Q: What does DFT (LDA) give for Pb2Ge2Se3Te3 (#8) (-1.5% (001) biaxial strain)?
A: The density of states within about 0.2 eV of the Fermi energy is 0.515 states/eV per atom, the E_strain is 1.648 meV atom⁻¹ and the average in-plane stress (σxx + σyy)/2 (tensile > 0) is -0.654 GPa.

Q: What does HSE06@PBE give for GaAlN2 (P3m1) (+2% uniaxial strain along [1-100], other dimensions held)?
A: The theoretical electronic band gap is 3.68 eV.

Q: What does DFT-r2SCAN give for A15 Mo3Ga (#223) (under uniaxial strain of +1.5% in the [001] direction)?
A: The density of states within about 0.2 eV of the Fermi energy is 0.431 states/eV per atom, the E_strain is 3.799 meV atom⁻¹ and the tension-positive uniaxial stress is 5.506 GPa.

Experiment gives Se (P3121) a highest zone-centre phonon of 233 cm⁻¹ (trigonal, vibrational spectroscopy).
Q: What does TPSS give for trigonal Se (remark: without LO-TO splitting)?
A: The ω_max(Γ) is 221 cm-1.

Q: What does DFT-PBEsol give for In5BN3P3 (Cm)?
A: The average volume per atom is 18.0 A^3/atom.

Task: estimate the DFT-r2SCAN result for LuGaSn (Imma).
Answer: density of states within about 0.2 eV of the Fermi energy 0.466 states/eV per atom

Task: estimate the DFT-PBE result for Ag6AlBi (#25).
Answer: longest Al–X distance (X = first-shell neighbor) 3.267 Å

Q: What does vdW-DF2 give for MoReS2Te2 (#156) (under uniaxial strain of -0.8% in the [0001] direction)?
A: The density of states within about 0.2 eV of the Fermi energy is 0.453 states/eV per atom.

Task: estimate the DFT (LDA) result for GeSi5N8 (#6) (-2.4% (010) biaxial strain, out-of-plane dimension fixed).
Answer: average in-plane stress (σxx + σyy)/2 (tensile > 0) -15.34 GPa

Task: estimate the GFN1-xTB (tight binding) result for SnSi5C6 (#156) (remark: without LO-TO splitting).
Answer: ω_max(Γ) 881 cm-1

Task: estimate the DFT-PBEsol result for LaYAl2O6 (#155) (under uniaxial strain of +1.2% in the [11-20] direction) (remark: doubtful: the cells may differ in a second way, such as a distortion that only some of them made, so their differences needn't come from the stated change).
Answer: conduction-band effective mass 1.00 m_0

Task: estimate the MACE-MPA-0 (machine-learned potential) result for GeSiO4 (C2) (+2.4% biaxial strain in the (001) plane, other dimensions held).
Answer: E_strain 3.911 meV atom⁻¹ and average in-plane stress (σxx + σyy)/2 (tensile > 0) 1.526 GPa

Q: What does r²SCAN0 give for Mg2AsI (#156) (-2.25% (10-10) biaxial strain, out-of-plane dimension fixed)?
A: The theoretical min. direct gap is 3.720 eV.

Task: estimate the revPBE result for a free-standing 2D crystal of Ti2Sn2WSe10.
Answer: work function φ 5.24 eV

Task: estimate the BLYP result for Sr2BiTaO6 (P4/mmm).
Answer: density of states within about 0.2 eV of the Fermi energy 0.084 states/eV per atom

Q: What does DFT-PBEsol give for AlInGa2O6 (#164) (-0.75% (10-10) biaxial strain)?
A: The conduction-band effective mass is 0.23 m_0.